At the HSE06 level, W3Te4 in R-3 (remark: doubtful: it includes the strain energy of another functional's geometry) shows a ΔEf of -0.07 eV/atom.
At the r2SCAN level, InSSc2 in R3m, no. 160 shows a ΔEf of -1.31 eV/atom.
According to PBEsol, Ge3Sn in Cmcm, no. 63 has a ΔEf of 0.03 eV/atom.
According to N12, Bi2CuY in P4/nmm, no. 129 (remark: doubtful: it includes the strain energy of another functional's geometry) has a ΔEf of -0.46 eV/atom.
According to rev-vdW-DF2, BrCl3H8La4 in Pm, no. 6 has a ΔEf of -1.30 eV/atom.
At the HSE06 level, Sc4InGeC2 in P-6m2 (remark: doubtful: it includes the strain energy of another functional's geometry) shows a ΔEf of -0.74 eV/atom.
At the LDA level, In5P2AsSb2 in Imm2 (remark: doubtful: it includes the strain energy of another functional's geometry) shows a ΔEf of -0.14 eV/atom.
According to PBEsol, AgIn2MnS2Se2 in Fmm2, no. 42 has a ΔEf of -0.35 eV/atom.
According to r2SCAN, InRuZr in Cmcm, no. 63 has a ΔEf of -0.45 eV/atom.
According to HSE06, Ti6AlSn in P-3m1 has a ΔEf of -0.31 eV/atom.
At the r2SCAN level, Al6AsN5 in P31m, no. 157 shows a ΔEf of -1.33 eV/atom.
According to WC, Al3V5 in I-4m2, no. 119 (remark: doubtful: it includes the strain energy of another functional's geometry) has a ΔEf of -0.15 eV/atom.
At the WC level, Ti3W2Zn in P4/mmm (remark: doubtful: it includes the strain energy of another functional's geometry) shows a ΔEf of -0.07 eV/atom.
According to PBEsol, Cu5Ni3 in Cmmm, no. 65 has a ΔEf of 0.03 eV/atom.
According to r2SCAN, Cl6NbRb in R-3m, no. 166 has a ΔEf of -1.75 eV/atom.
According to HSE06, Al3GaPSb3 in R3m, no. 160 (remark: doubtful: it includes the strain energy of another functional's geometry) has a ΔEf of -0.29 eV/atom.
Experiment gives InPd2 (Pnma) a formation enthalpy of -181.2 kJ/mol, or -0.6261 eV/atom (powder, 320 K, liquid-tin solution calorimetry). According to WC, InPd2 in Pnma, no. 62 (remark: doubtful: it includes the strain energy of another functional's geometry) has a ΔEf of -0.49 eV/atom.
According to r2SCAN, strontium zincate (SrZnO2) in Pna2_1, no. 33 (remark: doubtful: it includes the strain energy of another functional's geometry) has a ΔEf of -2.26 eV/atom.
According to MACE-MPA-0 (machine-learned potential), HfSeTe in F-43m, no. 216 has a ΔEf of -1.09 eV/atom.
According to r2SCAN, Ge4Hf4Mo3Ta in Pm, no. 6 has a ΔEf of -0.63 eV/atom.
According to PET-OMAD-S (machine-learned potential), a freestanding sheet of AuHS in Aem2, no. 39 (1 ML) (remark: doubtful: it includes the strain energy of another functional's geometry) has a ΔEf of -0.09 eV/atom.
At the HSE06 level, AgBa2Cu in P2_1/m, no. 11 (remark: doubtful: it includes the strain energy of another functional's geometry) shows a ΔEf of -0.12 eV/atom.
According to WC, LaPd4Sn2 in P4_2/mnm, no. 136 (remark: doubtful: it includes the strain energy of another functional's geometry) has a ΔEf of -0.64 eV/atom.
At the PET-OMAD-S (machine-learned potential) level, Cd3S2SeTe3Zn3 in Pm, no. 6 shows a ΔEf of -0.49 eV/atom.
At the MACE-MPA-0 (machine-learned potential) level, Cs3RbRhO4 in Cm shows a ΔEf of -1.20 eV/atom.
According to TM, AuLiP2 in C2/m, no. 12 (remark: doubtful: it includes the strain energy of another functional's geometry) has a ΔEf of -0.26 eV/atom.
At the PBEsol level, HfNb4Ta4Zr3 in Cm, no. 8 shows a ΔEf of 0.07 eV/atom.
According to PET-OMat-S (machine-learned potential), a freestanding sheet of plutonium(III) bromide (PuBr3) in Cmcm, no. 63 (1 ML) (remark: doubtful: it includes the strain energy of another functional's geometry) has a ΔEf of -1.75 eV/atom.
At the r²SCAN+SOC level, HfPt2Au in P4/mmm shows a ΔEf of -0.86 eV/atom.
According to LDA, Al6InN7 in Imm2, no. 44 (remark: doubtful: it includes the strain energy of another functional's geometry) has a ΔEf of -1.51 eV/atom.
At the SOGGA level, Ba5SnS6 in C2/m shows a ΔEf of -1.80 eV/atom.
According to LDA, Br2I2K2Pt in Cmmm, no. 65 (remark: doubtful: it includes the strain energy of another functional's geometry) has a ΔEf of -1.26 eV/atom.